Computed values

r2SCAN+U+rVV10 run on MnK4Cl6 (space group Im-3m) finished: minimum Mn–Cl interatomic distance = 2.56 Å, minimum K–Cl interatomic distance = 3.13 Å
r²SCAN run on ZrCaTeO6 (space group P312) finished: C11 = 239 GPa, C12 = 121 GPa, C13 = 54.5 GPa, C33 = 105 GPa, C44 = 42.0 GPa, C15 = -8.1 GPa
HSE06 run on T′-Pr2CuO4 (space group I4/mmm) (remark: 4f moments left out) finished: largest magnitude of the magnetisation integrated over one Cu-centred atomic sphere = 0.66 Bohr magnetons [experiment: ordered moment 0.4 μB (for Cu, at a low temperature, by neutron scattering)]
r2SCAN+U+rVV10 run on MoTlLiCl6 (space group C2) finished: saturation magnetisation μ_0M_s = 0.096 T
r²SCAN run on GdTa3O9 (space group P21/m) finished: AFM–PM transition temperature TN = 0.42 K, mean-field ordering temperature = 2.0 K, paramagnetic Curie temperature θp = -1.8 K, energy span of the magnon dispersion = 0.16 meV, fastest spin-wave speed = 0.080 km s⁻¹
r2SCAN+rVV10 run on Na3Tm2BiSe6 (space group C2/m) finished: ΔEf = -1.61 eV per atom
r²SCAN run on IrY3 (space group Cmcm) finished: minimum Y–Ir interatomic distance = 2.83 Å
r²SCAN run on V6SnAs (space group Pm-3) finished: mean atomic volume = 14.0 Å3/atom